First-principles data

gallium(II) selenide [Fm-3m, #225]
functional: PBE+D3(BJ)
volume per atom: 20 A^3/atom
measured: GaSe (P63/mmc): volume = 24.24 Å³/atom (diffraction)

RbCuTe [P4/nmm], +0.5% biaxial strain in the (001) plane
functional: PET-OMAD-S (machine-learned potential)
remark: without LO-TO splitting
highest-frequency Γ mode without LO–TO splitting: 134 1/cm

La3Zr3In2C2 (lanthanum zirconium indium carbide) [P-4m2, #115]
functional: DFT (PBEsol)
volume per atom: 22 A^3/atom

Al3Ta3As8 (aluminum tantalum arsenide) [P-6, #174]
functional: PET-OMat-S (machine-learned potential)
remark: without LO-TO splitting
highest-frequency Γ mode without LO–TO splitting: 352 1/cm

TlGaTe2 [I4/mcm], -4.5% uniaxial strain along [001]
functional: r2SCAN meta-GGA
remark: without LO-TO splitting
highest-frequency Γ mode without LO–TO splitting: 236 1/cm

ordered WS1.5Se0.5, isolated sheet
functional: r2SCAN meta-GGA
remark: doubtful
valence band maximum below the vacuum level: 5.5 eV

Ba2ZrTiO6 [P4mm]
functional: DFT (PBEsol)
calculated lowest direct bandgap: 2.427 eV

MnNiCl2I2 [Cm], +2.4% uniaxial strain along [001]
functional: rev-vdW-DF2
largest single-site spin moment (m_max): 4.356 μB
strain energy Es: 2.048 meV per atom
applied uniaxial stress (σ > 0 for tension): 1.179 GPa

RuCo2NiSi8 (ruthenium cobalt nickel silicide) [C2/m, #12]
functional: r2SCAN meta-GGA
lattice constant a: 12.75 Å
b: 3.787 Å
unit-cell edge length c: 6.639 Å
ρ_calc: 5.280 g cm⁻³
avg. NN distance rNN: 2.305 Å
lattice angle β of the conventional cell: 99.76 degrees

rock-salt CsF [Fm-3m]
functional: r2SCAN+rVV10
volume per atom: 26 A^3/atom
measured: volume = 27.11 Å³/atom (diffraction)

Zr2NiZnAl2 [C2/m], -2% biaxial strain in the (001) plane
functional: optB88-vdW
DOS near EF (about ±0.2 eV): 0.680 states/eV per atom

Li2PdO2 [Immm], -0.75% uniaxial strain along [010]
functional: DFT (PBEsol)
lattice constant a: 2.989 Å
b: 3.748 Å
unit-cell edge length c: 9.099 Å
ρ_calc: 4.962 g cm⁻³
avg. NN distance rNN: 1.942 Å
minimum distance from Li to its nearest neighbors: 1.921 Å
measured: Li2PdO2 (Immm): a = 2.975, b = 3.74, c = 9.354 Å (diffraction, on the paper's own axes); unstrained Li2PdO2 (Li2CuO2 type, Immm): density = 4.85 g/cm³ (single crystal, X-ray density, single-crystal X-ray diffraction)